We ran DFT (r2SCAN) on Be2Ge2AsP3 (C2) and found that its volume is 18.0 Å³ per atom.
We ran DFT (r2SCAN) on CuSc2Ti6N7 (P4_332) and found that its volume is 10.5 Å³ per atom.
When lanthanum tantalate (P2_1) is calculated with HSEsol, the volume is 13.4 Å³ per atom. Experiment gives LaTaO4 (Cmc21) a volume of 13.72 Å³/atom (diffraction).
We ran DFT (r2SCAN) on W8TcSi (Pmma) and found that its volume is 15.4 Å³ per atom.
When Ba3ThB24 (Im-3m) is calculated with DFT (r2SCAN), the volume is 10.7 Å³ per atom.
We ran DFT (PBEsol) on Sr4Ag3As4 (P6_3/mmc) and found that its volume is 25.6 Å³ per atom.
We ran DFT (r2SCAN) on MgSc2O4 (Fd-3m) and found that its volume is 11.9 Å³ per atom.
We ran DFT (r2SCAN) on NbSbO4 (C2/c) and found that its volume is 13.2 Å³ per atom. In experiments on NbSbO4 (Pna21), the volume is 13.47 Å³/atom (diffraction).
When LiCu3Sn2O6 (C2/m) is calculated with DFT (r2SCAN), the volume is 12.4 Å³ per atom.
When BSe (C2/m) is calculated with r2SCAN+rVV10, the volume is 16.6 Å³ per atom.
We ran DFT (r2SCAN) on Sr4GeSi3O8(OH)8 (P1) and found that its volume is 11.0 Å³ per atom.
When LaAl3C3 (Pnma) is calculated with DFT (r2SCAN), the volume is 13.5 Å³ per atom.